Simulation summary

DFT-PBE gives tetragonal SrSnO3 (space group I4/mcm, #140) an electron effective mass of 0.29 m_0.
PBE0@PBE gives the (1 1 0) face of zincblende SiGe (space group F-43m, #216) (slab thickness 5.9 Å, H-passivated) a theoretical E_gap of 2.82 eV. In the lab, Si0.5Ge0.5 (alloy, amorphous) shows an optical gap of 1.45 eV (film, hydrogenated a-Si,Ge:H, about 50 at.% Ge, glow discharge, Tauc plot).
SCAN gives the (0 0 1) face of epsilon-FeSi (space group P213, #198) (d_slab = 4.4 Å) (remark: doubtful) a work function Φ of 4.75 eV.
PBE+D3(BJ) predicts that Hg1 Te1 (space group P3221, #154) has a theoretical E_gap of 0.49 eV. Experiment gives Hg1 Te1 (zincblende, F-43m) a band gap of 0.0 eV (298 K, zero-gap, direct).
DFT-r2SCAN gives Al2 Ba1 (space group Fd-3m, #227) an a of 8.511 Å. Measurements on it find a = 8.702 Å.
PET-MAD-S 1.6+D3(BJ) (machine-learned potential) gives a neutral vacant Se site (3-fold site) in Sb2 Se3 (space group Pnma, #62) (40-atom supercell, Se-rich conditions) an energy of formation of 1.95 eV.
DFT-PBEsol predicts that Sc2PdCdZn2 (space group Amm2) has a ρ of 7.003 g/cm^3, a mean nearest-neighbour (NN) spacing of 2.702 Å, an a of 8.652 Å, a unit-cell edge length b of 5.358 Å, a lattice parameter c of 8.992 Å and an average distance from Pd to its 12 nearest neighbors of 2.872 Å.
DFT-PBEsol gives the (0 0 1) face of B1 LaP (d_slab = 12.0 Å) a mean nearest-neighbour (NN) spacing of 2.921 Å, a film thickness measured between the outermost atomic centers of 8.861 Å and a shortest nearest-neighbor distance of 2.902 Å.
rev-vdW-DF2 predicts that the (10-10) face of In1 S3 Sc1 (space group P63/mmc, #194) (d_slab = 3.6 Å) has a VBM depth below vacuum of 6.39 eV.
DFT-r2SCAN gives ilmenite-type ZnSnO3 (space group R-3, #148) a theoretical E_gap of 1.90 eV. Measurements on it find a band gap of 3.7 eV (powder, optical absorption).
DFT-PBE predicts that Ag2 Pb1 Se4 Sn1 (space group C2, #5) has an atomic volume of 31.4 Å^3/atom.
DFT-PBEsol gives the (11-20) face of As1 Ga2 P1 (space group P3m1, #156) (d_slab = 3.9 Å) a mean nearest-neighbour (NN) spacing of 2.315 Å, a film thickness measured between the outermost atomic centers of 2.550 Å and a shortest nearest-neighbor distance of 2.284 Å.
DFT (LDA) gives Bi2 Cl2 S1 Se1 (space group Pmc21, #26) (remark: doubtful: it includes the strain energy of another functional's geometry) a BiSCl–BiSeCl mixing energy (Pnma endmembers as reference) of 4.726 meV per atom.
PET-OMat-S (machine-learned potential) predicts that Fe2CoNi (space group I-4m2) has a Hill shear modulus of 42.06 GPa, an E_Hill of 116.2 GPa, a C11 of 196.6 GPa, a C12 of 187.9 GPa, a C13 of 131.3 GPa and a C33 of 188.9 GPa.
HSE06@PBE gives Al2 Ga1 O6 Y1 (space group R32, #155) a theoretical E_gap of 4.36 eV.
DFT-PBEsol predicts that In1 Mo3 Se3 (space group P63/m, #176) has an atomic volume of 21.2 Å^3/atom.